Simulation summary

With GGA-PBEsol, we obtain for orthorhombic InZrSc5Sn in Amm2, no. 38 a volume of 22.0 Å3/atom.
Experimentally, Li2NiO2 (Immm) has a volume of 9.39 Å³/atom (diffraction). With LDA, we obtain for trigonal Li2NiO2 in P-3m1, no. 164 (spins parallel) a volume of 7.9 Å3/atom.
Calculations on tetragonal V6Zn2N in P4/mmm, no. 123 with GGA-PBEsol yield a volume of 12.1 Å3/atom.
Calculations on stannite Cu2ZnSiTe4 in I-42m, no. 121 (+1.6% biaxial strain in the (001) plane) with SevenNet-l3i5 (machine-learned potential) yield a volume of 27.5 Å3/atom.
Calculations on trigonal TiCo2IrSi5 in P3m1, no. 156 (-1% biaxial strain in the (0001) plane) with SevenNet-0 (machine-learned potential) yield a volume of 14.1 Å3/atom.
Experiment gives unstrained CrSi (P213) a volume of 12.33 Å³/atom (diffraction). Calculations on monoclinic CrSi in P21/c, no. 14 (-3% uniaxial strain along [100]) with MACE-MPA-0 (machine-learned potential) yield a volume of 12.1 Å3/atom.
Calculations on orthorhombic Ti2TaAlIr4Pt8 in Fmm2, no. 42 with r²SCAN yield a volume of 14.9 Å3/atom.
With r²SCAN, we obtain for trigonal ScHfTaO6 in P-31c, no. 163 (-0.75% biaxial strain in the (0001) plane) a volume of 12.0 Å3/atom.